* anatase (titania): optB88-vdW average volume per atom 12 A^3/atom [measured: volume 12.01 Å³/atom (diffraction)]
* Ga<sub>4</sub>Al<sub>3</sub>P<sub>4</sub>As<sub>3</sub> [Imm2, No. 44]: DFT-PBEsol average volume per atom 21 A^3/atom
* bcc platinum: DFT (LDA) average volume per atom 15 A^3/atom [measured: Pt (Fm-3m): volume 15.08 Å³/atom (diffraction)]
* Au2InSb2 [P63/mmc]: PET-OMAD-S (machine-learned potential) average volume per atom 24 A^3/atom
* CH<sub>7</sub>P<sub>7</sub>O<sub>4</sub> [Pc, No. 7]: rVV10 average volume per atom 15 A^3/atom
* LuCo<sub>2</sub>In [Pmma, No. 51]: DFT (r2SCAN) average volume per atom 17 A^3/atom
* Pd<sub>3</sub>ZnO<sub>6</sub> [Cmmm, No. 65], -0.5% uniaxial strain along [010]: DFT-PBEsol average volume per atom 11 A^3/atom
* cadmium polonide [F-43m, No. 216]: hybrid DFT (HSE06) average volume per atom 39 A^3/atom [measured: volume 37.01 Å³/atom (diffraction)]
* TaWCo<sub>4</sub> [P-3m1, No. 164]: PET-OMat-S (machine-learned potential) average volume per atom 12 A^3/atom
* GeSi2 [P6222]: hybrid DFT (HSE06) average volume per atom 16 A^3/atom
* Mg<sub>3</sub>HgZn<sub>2</sub>S<sub>6</sub> [P1, No. 1], Cm order with 33% unlike pairs: DFT-PBEsol average volume per atom 22 A^3/atom
* Au3Cu2 [R-3m]: DFT (r2SCAN) average volume per atom 15 A^3/atom